monoclinic InAlPSb(010) [No. 11], 9.9 Å slab
functional: HSE12+SOC
computed band gap E<sub>g</sub>: 0.00 eV

tetragonal Lu<sub>2</sub>Au<sub>2</sub>In(100) [No. 127], 7.7 Å slab
functional: r²SCAN+SOC
work function φ: 3.78 eV

tetragonal Sc<sub>12</sub>GaAl<sub>3</sub> [No. 123], neutral Sc vacancy defect (VSc) (site 4 of 5), 32-atom supercell, referenced to the pure elements
functional: SevenNet-l3i5 (machine-learned potential)
energy of formation: 1.10 eV

tetragonal CoNiCu(100) [No. 129], 4.9 Å slab
functional: EAM (force field)
specific surface energy: 2.00 J m⁻²

orthorhombic TiTaPtAl<sub>3</sub> [No. 38], Ir at the Pt position (IrPt), 1/6 substitution
functional: HSE
electronic density of states near the Fermi level (within about 0.4 eV): 0.359 states/eV per atom

monoclinic Ti<sub>11</sub>Sb<sub>5</sub> [No. 5], neutral Ti-on-Sb antisite (TiSb) (site 2 of 2), Sb-rich environment, 32 atoms per supercell
functional: GAM
remark: doubtful: it includes the strain energy of another functional's geometry
energy of formation: 2.23 eV

GaAl3N3P [Amm2], neutral P vacancy, 64-atom cell, from the pure elements
functional: LDA
remark: doubtful: it includes the strain energy of another functional's geometry
energy of formation: 0.32 eV

Mg5Zn [P-6m2], (11-20) surface, 9.4 Å film
functional: HSE
computed band gap E<sub>g</sub>: 0.00 eV

orthorhombic FeAg<sub>3</sub>F<sub>7</sub> [No. 65], neutral F vacancy defect (VF) (4-fold site), 33-atom supercell, referenced to the pure elements
functional: r²SCAN+rVV10
remark: not the ground state
energy of formation: 2.15 eV

In2PSb [Ima2]
functional: PET-MAD-S 1.6 (machine-learned potential)
lowest zone-center optical phonon frequency (negative if imaginary): 34.54 cm⁻¹

orthorhombic Hf<sub>6</sub>FeCo<sub>2</sub>N<sub>6</sub> [No. 69]
functional: PET-OMat-S (machine-learned potential)
polycrystalline shear wave velocity: 3.296 km s⁻¹
elastic Debye temperature θ<sub>D</sub>: 480.1 K

monoclinic Cr<sub>2</sub>ZrS<sub>4</sub> [No. 12]
functional: LDA
magnetic moment: 0.83 Bohr magnetons per atom

wolframite-type MgMoO<sub>4</sub>, Au at the Mg position (AuMg), 1/4 substitution
functional: MS-B86bl
computed widest DOS gap near the Fermi level E<sub>F</sub>: 0.846 eV
computed HOMO-LUMO energy gap ΔE<sub>HL</sub>: 0.000 eV
experimental value: MgMoO4 (C2/m): optical gap = 4.97 eV (the energy at which the edge's Urbach tails converge, from 100 to 500 K, by optical absorption, on a single crystal)

Ba2SnTe3 [C2/c], (001) surface, 13.6 Å film
functional: HISS
computed band gap E<sub>g</sub>: 2.33 eV

In<sub>3</sub>Ga<sub>3</sub>SSe<sub>5</sub>, Ge at the Ga position (GeGa) (next to 1 In, 2 S and 1 Se) in a sheet, 1/9 substitution
functional: LDA
remark: doubtful: it includes the strain energy of another functional's geometry
substitution energy E<sub>sub</sub>: 1.47 eV

tetragonal InGaSbAlAs<sub>4</sub> [No. 82]
functional: r²SCAN
formation energy: -0.17 eV per atom

monoclinic K<sub>4</sub>AgAuP<sub>2</sub> [No. 12], neutral P-on-Ag antisite (PAg), 32-atom supercell, referenced to the pure elements
functional: GGA-PBEsol
energy of formation: 0.75 eV

ScZr3In3 [P63/m], (0001) surface, 9.8 Å film
functional: r²SCAN+rVV10
specific surface energy: 1.42 J m⁻²

SrAl, thin film exposing the (11-20) face, ~9 Å thick
functional: BEEF-vdW
work function φ: 3.39 eV

orthorhombic LaIrAl<sub>2</sub>(110) [No. 63], 7.8 Å slab
functional: optB88-vdW
electronic density of states near the Fermi level (within about 0.2 eV): 0.746 states/eV per atom

BaCrO4 [I41/a]
functional: OFR2
cell volume per atom: 15.3 Å³ per atom
experimental value: BaCrO4 (Pnma): volume = 15.38 Å³/atom (diffraction)

rock-salt SnTe [Fm-3m], Ni substituting for Sn, 1 in 16
functional: r²SCAN
length of lattice vector a: 6.347 Å
doped-site bond distance d<sub>avg</sub>, averaged over the 6 nearest neighbours: 2.678 Å
volumetric strain based on volume per atom: -1.119 %

C15 NbCo2 [Fd-3m], Pb substituting for Co, 1 in 16
functional: r²SCAN
electronic density of states near the Fermi level (within about 0.4 eV): 1.361 states/eV per atom

cubic ZrNi<sub>4</sub>Ag [No. 216], neutral Ag-on-Ni antisite (AgNi), 24-atom supercell
functional: HSE
electronic density of states near the Fermi level (within about 0.4 eV): 0.402 states/eV per atom